DFT results

1. tetragonal Pb2ZrSnO6 in P4mm: GGA-PBE theoretical band gap 2.2 eV
2. rhombohedral PbCdTe2 in R3m, two-dimensional (2D) nanosheet, 1 ML: HSE06@PBE (remark: doubtful: the k-mesh, or the interpolation on it, may be too coarse) theoretical band gap 1.6 eV
3. rock-salt PbSe(001) in Fm-3m, 9.2-Å-thick slab: HSE06@PBE theoretical band gap 1.2 eV; vs observed: bulk PbSe (Fm-3m): band gap = 0.28 eV (300 K)
4. M'-YTaO4(010) in P2/c, 16.6-Å-thick slab: HSE06@PBE theoretical band gap 6.0 eV; vs observed: YTaO4 (P2/c): optical gap = 5.1 eV (at an unstated temperature, from absorption and luminescence, on a powder)
5. BiSbTe3 in R3m, sheet, 2 layers: r2SCAN+D3(BJ) theoretical band gap 0.7 eV
6. breithauptite (NiSb), (11-20) face, 5.9-Å-thick slab: GGA-PBE theoretical band gap 0.0 eV
7. Bi2Sb2STe5 in Pm, sheet, 1 layer: PBE+D3(BJ) theoretical band gap 0.8 eV
8. Ga2Al2SiO8 in C2/m, (001) surface, 7.5 Å film: GGA-PBE theoretical band gap 1.5 eV
9. LiH in Fm-3m, (001) surface, 16.1 Å film: rSCAN theoretical band gap 2.8 eV
10. brucite-type H2ZnO2: HSE06@PBE theoretical band gap 4.4 eV
11. thortveitite-type Cd2As2O7(110), 16.4-Å-thick slab: GGA-PBEsol theoretical band gap 1.8 eV
12. orthorhombic ordered Sc0.5Ga0.5N in Pmmn: GGA-PBE theoretical band gap 1.5 eV
13. RuZr, (110)-oriented slab, ≈11-Å-thick layer: r²SCAN theoretical band gap 0.0 eV
14. GaSe, two-dimensional (2D) nanosheet: HSE theoretical band gap 2.7 eV
15. zincite (ZnO), (10-10) face, 11.4-Å-thick slab: GGA-PBE theoretical band gap 0.9 eV; vs observed: bulk ZnO (P63mc): band gap = 3.2 eV (bulk)
16. rhombohedral InGaAsSb(11-20) in R3m, 4.4-Å-thick slab: GGA-PBE theoretical band gap 1.3 eV
17. Li2Sr2CTe in Pmn21, (100) surface, 6.2 Å film: GGA-PBEsol (remark: doubtful: the gap is so narrow that the bands may be crossed or inverted) theoretical band gap 0.1 eV
18. trigonal ordered AlP0.5As0.5(11-20) in P3m1, 6.0-Å-thick slab: HSE06@PBE theoretical band gap 1.8 eV
19. CuPt-ordered Ga2PAs in R3m: GGA-PBE theoretical band gap 0.7 eV; vs observed: Ga2PAs (alloy, F-43m): band gap = 2.0 eV (300 K)
20. Cs5KCl6 in C2/m: HSE06@PBE theoretical band gap 6.7 eV
21. Pb2SnSeTe2 in Imm2, (100) surface, 4.4 Å film: HSE theoretical band gap 1.4 eV
22. ScInN2 in P4/mmm: LAK theoretical band gap 1.4 eV
23. orthorhombic In(001) in Cmce, 5.1-Å-thick slab: GGA-PBE theoretical band gap 0.0 eV; vs observed: bulk In (I4/mmm): band gap = 0 eV (a metal, no gap)
24. tetragonal CaZnCd2O4 in P-42m: HSEsol theoretical band gap 2.1 eV
25. monoclinic H4SnN2F2 in C2/m: rev-vdW-DF2 theoretical band gap 3.0 eV
26. cubic LiF in Fm-3m: HSE06@PBE theoretical band gap 11.4 eV; vs observed: band gap = 14.2 eV
27. rhombohedral NiSnBr6 in R3, two-dimensional (2D) nanosheet, 2 layers thick: HSEsol theoretical band gap 2.7 eV
28. BiSbSe3, two-dimensional (2D) nanosheet: HSE theoretical band gap 1.1 eV
29. monoclinic Ga2Al4As2PSb3 in Pm: PW91 theoretical band gap 0.4 eV
30. trigonal InGaNAs(11-20) in P3m1, 3.6-Å-thick slab: GGA-PBEsol theoretical band gap 1.4 eV
31. hexagonal ordered NiSb0.5As0.5(11-20) in P-6m2, 7.5-Å-thick slab: GGA-PBEsol theoretical band gap 0.0 eV
32. hexagonal TiCo6Ge6(10-11) in P6/mmm, 3.8-Å-thick slab: GGA-PBE theoretical band gap 0.0 eV